Simulation summary

1. zincblende carborundum(110) surface, d_slab = 7.7 Å, hydrogen termination: GGA-PBE calculated band gap 2.06 eV; vs experiment: bulk SiC (F-43m): band gap 2.3 eV
2. rhombohedral GeSe in R3m, sheet, 1 layer: rev-vdW-DF2 (remark: doubtful) ionization energy 6.23 eV; vs experiment: GeSe (orthorhombic (GeS-type, Pnma)): ionisation energy 5.47 eV (photoemission)
3. BeFeCoSi(110) surface in #216, 9.4 Å slab: GGA-PBE (remark: doubtful) work function 4.60 eV
4. CoNiGeSi₃ in #160, Mn at the Ni position, on 1 of 4 sublattice sites: r2SCAN meta-GGA density of states within about 0.4 eV of the Fermi level 0.304 states/eV per atom, spin polarisation near the Fermi level -14.44 %, net spin moment of the cell 1.868 μB, largest spin moment on one atom 1.747 μB
5. zinc(II) oxide (ZnO), (10-10) surface, 11.4 Å slab: GGA-PBE mean distance to the nearest neighbour 1.943 Å, distance between the film's outermost nuclei 9.461 Å, shortest distance between two atoms 1.865 Å
6. NaW₇ in #115: PBE+rVV10L density of states within about 0.4 eV of the Fermi level 0.673 states/eV per atom
7. ordered Hg₀.₂₅Zn₀.₇₅S(010) surface in #8, 3.9 Å slab: PBEsol+D3(BJ) (remark: doubtful: it includes the strain energy of another functional's geometry) surface energy 0.64 J/m²
8. CdZnTe2 in R3m: PBE0@PBE calculated band gap 2.25 eV
9. Hf₂ZrCN₂ in #107, Ti at the Hf position (next to 1 C and 5 N), dopant: Ti, 25%: TPSS density of states within about 0.4 eV of the Fermi level 0.285 states/eV per atom
10. ordered Cd₀.₇₅Hg₀.₂₅Cl₁.₂₅Br₀.₇₅ in #8: GLLB-SC (remark: doubtful) hole mass (harmonic mean over directions) 1.496 m_e
11. ordered Hf₀.₅Ti₀.₅C(10-10) surface in #166, 3.7 Å slab: GGA-PBEsol electron affinity 3.58 eV
12. ordered Hg₀.₅Cd₀.₅Se, (11-20)-oriented film, about 9 Å thick, with sulfur in place of the outermost selenium: r2SCAN+D3(BJ) ionization energy 5.96 eV
13. nickel (Ni), Mo at a substitutional site, on 1 of 27 sublattice sites: GGA-PBE density of states within about 0.4 eV of the Fermi level 1.496 states/eV per atom, spin polarisation near the Fermi level -50.57 %, net spin moment of the cell 12.09 μB, largest spin moment on one atom 0.621 μB
14. boron monoarsenide (BAs) in #194, ultrathin sheet, 2-layer-thick film: r2SCAN+rVV10 calculated smallest direct gap 0.553 eV; vs experiment: bulk BAs (zinc blende, F-43m): smallest direct gap 4.12 eV (300 K, spectroscopic ellipsometry)
15. Al3PAs2 in Imm2, neutral As vacancy, 30-atom cell: r2SCAN+rVV10 net spin moment of the cell 1 μB, largest spin moment on one atom 0.068 μB
16. La4Mn3FeSi4 in I-42m: PET-OMat-S (machine-learned potential) shear modulus (Hill average) 31.69 GPa, Young's modulus (Hill average) 67.37 GPa, highest zone-centre vibration of the computed cell 364.6 cm⁻¹, energy of mixing from LaFeSi and LaMnSi in the P4/nmm structure 13.89 meV/atom
17. chalcopyrite CdGeP2 in I-42d: GGA-PBE (remark: doubtful: it includes the strain energy of another functional's geometry) formation energy -0.12 eV per atom; vs experiment: formation enthalpy -0.252 eV/atom
18. Sc4O3Se2S in C2, (100) surface, 4.4 Å film: GGA-PBE surface energy 0.25 J/m²
19. YIn₃, (111)-oriented film, about 10 Å thick, with thallium in place of the outermost indium: r2SCAN+rVV10 (remark: doubtful) density of states within about 0.2 eV of the Fermi level 0.513 states/eV per atom
20. titanium orthosilicate (TiSiO₄) in #31, (100) surface, 8.5 Å slab: GGA-PBE ionization energy 6.23 eV
21. bulk Janus 3R-MoSSe, ultrathin sheet, 4-layer-thick film: WC calculated band gap 0.00 eV; vs experiment: MoSSe (Janus 1H monolayer, P3m1): optical gap 1.75 eV (monolayer, 77 K, photoluminescence)
22. GeSb₂SeTe₃ in #160, ultrathin sheet, 1-layer slab: vdW-DF-cx formation energy -0.09 eV per atom
23. ordered In₀.₅Al₀.₅Se in #8, Zn at the Al position (site 3 of 3), dopant: Zn, 11.1%: r2SCAN+D4 net spin moment of the cell 1 μB, largest spin moment on one atom 0.079 μB
24. ordered Sn₀.₂₅Ge₀.₅Si₀.₂₅O₂ in #2: GGA-PBEsol density 6.022 g/cm³, mean distance to the nearest neighbour 1.844 Å, lattice constant a 4.475 Å, lattice constant b 5.303 Å, lattice constant c 5.304 Å, mean distance from Ge to its 6 nearest neighbours 1.906 Å
25. Bi₇Sb in #160, Ge at the Bi position (site 2 of 3), dopant: Ge, 7.14%: GGA-PBE lattice constant a 8.999 Å, lattice constant c 12.04 Å, mean distance from the doped site to its 3 nearest neighbours 2.885 Å, change in volume per atom -3.289 %
26. molybdic oxide-II in #11: rev-vdW-DF2 lattice constant a 3.902 Å, lattice constant b 3.703 Å, lattice constant c 7.263 Å, β of the conventional cell 103.4 °; vs experiment: a = 3.954, b = 3.687, c = 7.095 Å (on the paper's own axes)
27. α-scandium: DFT-LDA density of states within about 0.4 eV of the Fermi level 1.712 states/eV per atom
28. ordered Ga₀.₂₅Sc₀.₇₅N in #25, Si at the Ga position, on 1 of 4 sublattice sites: GGA-PBE lattice constant a 3.581 Å, lattice constant b 4.577 Å, lattice constant c 6.319 Å, mean distance from the doped site to its 5 nearest neighbours 2.007 Å, change in volume per atom -0.488 %
29. fluorite-type PtIn₂(111) surface, 11.2 Å slab: GGA-PBE mean distance to the nearest neighbour 2.783 Å, distance between the film's outermost nuclei 9.172 Å, shortest distance between two atoms 2.780 Å
30. MgH₂O₂, Cd at the Mg position in a sheet, on 1 of 7 sublattice sites: r2SCAN meta-GGA electron affinity 0.85 eV
31. HfSnO4 in Cmmm, (100) surface, 10.2 Å film: GGA-PBEsol calculated smallest direct gap 1.217 eV
32. SnBiSbTe₄ in #160, ultrathin sheet, 1-layer slab: rev-vdW-DF2 cleavage energy 0.32 J/m²